Computed values

r²SCAN run on Mn3FeSe5 (Cm) finished: volume = 23 Å³/atom
r2SCAN+rVV10 run on PaSbTe (I4/mmm, #139), spin-unpolarized finished: formation energy = -0.8 eV/atom
HSE run on Li3H5N2 (C2, #5) finished: magnetic moment = 0.0 μB/atom
HSE run on LiB3O5 (Amm2) finished: volume = 10 Å³/atom [measured: LiB3O5 (Pna21): volume = 8.97 Å³/atom (248 K, diffraction)]
r2SCANh run on Li3TlO2 (P4/nmm) finished: computed band gap = 2.7 eV
r2SCAN+rVV10 run on lithium silver fluoride (LiAgF4) (I4/mcm, #140) finished: density = 4.62 g/cm³, energy above competing phases = 29 meV/atom, cohesive energy = 3.27 eV/atom
HSE run on Rb2CuInBr6 (R3) finished: computed band gap = 2.1 eV
r²SCAN run on Eu4CaBr4F6 (I4mm, #107) finished: density = 5.95 g/cm³, energy above competing phases = 36 meV/atom, cohesive energy = 4.87 eV/atom
r²SCAN run on gadolinium cobalt boride (GdCoB2) (Pnma, #62) finished: computed band gap = 0.1 eV
r²SCAN run on VCrBe4 intermetallic (P-3m1, #164) finished: largest atomic moment = 2.46 μB, magnetisation = 0.00 T, size of the spin polarisation at Fermi level = 0.0 %, lead of parallel spins over the best other order = -129 meV per magnetic atom
r²SCAN run on CuGeF7 (Imma, #74) finished: magnetic moment = 0.0 μB/atom
r2SCAN+D4 run on H3SI (R3m) finished: formation energy = -0.1 eV/atom
r²SCAN run on YZrSn intermetallic (Pnma, #62) finished: largest atomic moment = 0.72 μB, magnetisation = 0.24 T, size of the spin polarisation at Fermi level = 10 %, lead of parallel spins over the best other order = 32 meV per magnetic atom
r2SCAN+U run on silver manganese fluoride (AgMnF5) (C2/c, #15) finished: density = 4.30 g/cm³, energy above competing phases = 3 meV/atom, states at Fermi level = 0.17 per eV per atom
an optimally tuned hybrid with spin-orbit coupling run on Be3(AsO4)2·2H2O (C2/c, #15) finished: computed band gap = 8.3 eV
r²SCAN run on manganese iron boride (MnFeB) (Fmmm, #69) finished: density = 7.22 g/cm³, energy above competing phases = 91 meV/atom, cohesive energy = 4.92 eV/atom, states at Fermi level = 0.75 per eV per atom